DFT results

Mg2Cd2ZnHgTe6 (C2), -1% biaxial strain in the (100) plane
functional: CHGNet 0.3.0 (machine-learned potential)
volume: 34 Å³/atom

LaRu3Si2 (P6/mmm, No. 191), +1.5% biaxial strain in the (0001) plane
functional: PBE
volume: 17 Å³/atom
lab value: unstrained LaRu3Si2 (P63/m): volume 16.55 Å³/atom (diffraction)

MnPtGa (P63/mmc, No. 194), +1% uniaxial strain along [1-100]
functional: PBEsol
volume: 14 Å³/atom
lab value: unstrained MnPtGa (P63/mmc): volume 15.08 Å³/atom (diffraction)

BaPbSn2O6 (Pmm2)
functional: PBEsol
volume: 14 Å³/atom

YScTa2O8 (P2, No. 3), +0.75% uniaxial strain along [100]
functional: MACE-MPA-0 (machine-learned potential)
volume: 13 Å³/atom

Al3PAsBi (Imm2, No. 44)
functional: LDA
volume: 24 Å³/atom

CrFeCoZn (F-43m, No. 216)
functional: LDA
remark: doubtful: the cells may be in different spin or electronic states, so their differences needn't come from the stated change
volume: 11 Å³/atom

WTaO4 (P-421m, No. 113)
functional: PET-OMat-S (machine-learned potential)
remark: doubtful: it relaxed to a cell whose proportions differ from the given one's by over 8%
volume: 13 Å³/atom